DFT results

- MgZn2O3 (#186): LDA (remark: doubtful: it includes the strain energy of another functional's geometry) formation energy -2.0 eV/atom
- B1 cadmium sulfide: r²SCAN (remark: doubtful: it includes the strain energy of another functional's geometry) energy relative to the zinc blende structure 80.34 meV/atom
- rock-salt titanium monoxide: SCAN (remark: doubtful: it includes the strain energy of another functional's geometry) energy relative to the C2/m structure 262.8 meV/atom
- C15 NbCr2 (Fd-3m): GGA-PBE density of states within about 0.2 eV of the Fermi level 1.115 states/eV per atom
- MgHgH3F (#38), at 2 GPa: GGA-PBE calculated smallest direct gap 0.708 eV
- Ga2NAs (#115), +1.12% shear strain between [100] and [001]: PET-OMAD-S (machine-learned potential) (remark: without LO-TO splitting) highest zone-center phonon 471 cm-1
- InGa3O6 (#8), +1.5% biaxial strain in the (001) plane: GGA-PBE energy relative to the unstrained cell 4.287 meV/atom, mean in-plane stress, positive in tension 4.073 GPa
- Ta10Ge3Si3 (#42): PET-OMat-S (machine-learned potential) shear modulus (Hill average) 127.7 GPa, Young's modulus (Hill average) 317.1 GPa, Poisson's ratio (Hill average) 0.242, longitudinal speed of sound in a polycrystal 5.301 km/s, transverse speed of sound in a polycrystal 3.094 km/s, elastic Debye temperature 401.9 K
- Li6PBi (#187), -0.75% biaxial strain in the (0001) plane: GGA-PBE (remark: without LO-TO splitting) highest zone-center phonon 471 cm-1
- L21 Co2FeAl: GGA-PBE density 7.206 g/cm³, mean distance to the nearest neighbour 2.467 Å, lattice constant a 5.698 Å, mean distance from the Al site to its 8 nearest neighbours 2.467 Å [measured: a = 5.73 Å (Heusler)]
- HfZrTiN3 (#156): LDA volume 11 Å³/atom
- antimony tetroxide (#141): PW91 calculated band gap 0.0 eV [measured: SbO2 (Pna21): band gap = 3.26 eV (powder, UV-vis absorption at room temperature)]
- NiCu3 (#47): PET-OMat-S (machine-learned potential) formation energy 0.0 eV/atom
- YInAl2N4 (Pmmm): GGA-PBEsol calculated band gap 0.9 eV
- LaErPAs (#160): SevenNet-0 (machine-learned potential) elastic constant C44 44.84 GPa
- GST124, 2D sheet, +0.75% biaxial strain in its plane: HSE06@PBE calculated smallest direct gap 0.866 eV